Computed values

| Crystal | Space group | Case | Theory | Computed minimum direct energy gap [eV] | observed |
|---|---|---|---|---|---|
| GeSi5C6 | Cm, #8 | - | GFN1-xTB (tight binding) | 2.280 | - |
| Ba2TiSnO6 | Fm-3m | at 6 GPa | PBE0 | 5.549 | - |
| BaAl2ZrO6 | R32, #155 | - | PBE | 3.098 | - |
| KBiS2 | R-3m | - | PBEsol0 | 3.011 | KBiS2 (alloy, Fm-3m): band gap 1.23 eV (diffuse reflectance) |
| SiC | P3m1, #156 | - | HSE06@PBE | 3.935 | SiC (3C, F-43m): smallest direct gap 6.0 eV (298 K) |
| GeSb2Se4 | - | nanosheet, -0.8% biaxial strain in its plane | HSE06@PBE | 0.791 | - |
| In2ScAlN4 | Pm, #6 | - | GW (G0W0 from PBE) | 1.700 | - |
| quartz-type BPO4 | P3121 | - | HSE06@PBE | 9.399 | - |
| delafossite CuInO2 | R-3m | +2.25% biaxial strain in the (11-20) plane | HSEsol | 2.321 | - |
| GeSi4C5 | P3m1, #156 | - | r²SCAN | 3.255 | - |
| ZnGeTi2O6 | R3, #146 | -3% biaxial strain in the (0001) plane, other dimensions held | PBEsol | 1.465 | - |
| ZrGeSi2O8 | C2, #5 | -1.5% biaxial strain in the (100) plane | PBEsol | 4.479 | - |
| KBr | Pm-3m, #221 | - | GW (G0W0 from PBE) | 6.814 | KBr (rock salt, Fm-3m): band gap 7.4 eV (mostly low-temperature values) |
| CuAu-ordered GaAlAs2 | P-4m2 | - | B3PW91 | 2.193 | - |
| NaLiIr2O4 | P2/m | -1.2% biaxial strain in the (010) plane | PBE | 1.500 | - |
| In3GaN4 | P3m1, #156 | - | HSE06 | 0.848 | - |
| LaOBiS2 | - | nanosheet | revPBE+D3(BJ) | 0.945 | - |
| Ca3H2I4 | I4/mmm, #139 | at 1.5 GPa | PBE | 2.505 | - |
| AlSe | - | nanosheet, +1.5% uniaxial strain along a shortest lattice vector, other dimensions held | HSE06@PBE | 3.140 | - |
| Sr2HfPbO6 | P4/mmm, #123 | on the lattice of Sr2HfTiO6 | HSEsol | 3.986 | - |
| Be4Se3S | P-43m, #215 | -1% biaxial strain in the (111) plane | GW (G0W0 from PBE) | 3.606 | - |
| Sc3In2N5 | R-3m, #166 | - | SCAN | 2.269 | - |
| KLiPdBr4 | Pmmm | - | PW91+SOC | 0.871 | - |
| cubic perovskite BaZrO3 | - | -1.5% biaxial strain in the (001) plane | PBE0 | 5.695 | unstrained BaZrO3 (cubic perovskite, Pm-3m): smallest direct gap 5.3 eV (Gamma-Gamma) |